{"compound": "silicon dioxide (SiO2)", "space_group": "C2/m", "method": "r²SCAN+rVV10", "remark": "without LO-TO splitting", "top zone-centre optical mode [1/cm]": 1198, "measured": "SiO2 (rutile (stishovite), P42/mnm): highest zone-centre phonon = 967 cm⁻¹ (Raman scattering)"}